DFT results

- Tl₂PbICl₃ (Cm, monoclinic): AM05 cell volume per atom 39.3 Å³/atom
- CuAl3Sb2Te2 (P-4m2): SOGGA harmonic mean of the directional hole effective masses 0.221 m0
- MgSn₅ (R32, rhombohedral): optPBE-vdW DOS near EF (about ±0.2 eV) 0.549 states/eV per atom
- H2GaCl5 (P1): HSE06+D3(BJ) lowest optical phonon frequency at Γ (imaginary shown as negative) 43.18 1/cm
- Mg6SSe2Te3 (Pm), +2.4% biaxial strain in the (100) plane, other dimensions held: PBEsol static k value 8.2
- Cu₂MgSiSeTe₃ (Cm, monoclinic): PBEsol bulk modulus B 57 GPa
- ilmenite NiTiO3 (R-3), +4.5% uniaxial strain along [1-100]: SCAN+rVV10 (remark: not the ground state) largest on-site spin moment 1.670 μB [experimental value: unstrained NiTiO3 (ilmenite, R-3): ordered moment = 2.25 μB (for Ni)]
- MgBe₂SeS₂ (Cc, monoclinic), -2.4% uniaxial strain along [001]: r2SCAN (remark: without LO-TO splitting) maximum zone-center phonon frequency (no LO-TO splitting) 558 1/cm
- rhombohedral Ir₃Te₈: PBEsol (remark: doubtful: two programs disagree under PBEsol) E_f -0.27 eV per atom
- W₅TiAl₂ (P-4m2, tetragonal): WC (remark: doubtful: it includes the strain energy of another functional's geometry) E_f -0.15 eV per atom
- SrSbBiO₆ (P312, trigonal), +1.5% uniaxial strain along [11-20]: OFR2 strain energy per atom 1.385 meV atom⁻¹, uniaxial stress (tension positive) 2.005 GPa
- Pb₂Sn₂SeTe₃ (R3m, rhombohedral), -1% biaxial strain in the (0001) plane: PBEsol0 theoretical Eg (direct) 1.007 eV, strain energy per atom 1.505 meV atom⁻¹, average in-plane stress (tensile positive) -0.747 GPa
- CaAg₂Se₂ (P-3m1, trigonal): PBEsol cell volume per atom 22.2 Å³/atom
- YTlPbI6 (P312): r2SCAN E_f -1.31 eV per atom
- C49 ZrSi₂, at 9 GPa: r2SCAN cell volume per atom 15.7 Å³/atom [experimental value: ZrSi2 (Cmcm) at ambient pressure: volume = 16.79 Å³/atom (diffraction)]
- ordered Mo₀.₅W₁.₅Ta (P2/m, monoclinic): PBEsol lowest optical phonon frequency at Γ (imaginary shown as negative) 108.4 1/cm, total EPC strength λ 0.211, conduction-electron mean free path at 300 K 20.32 nm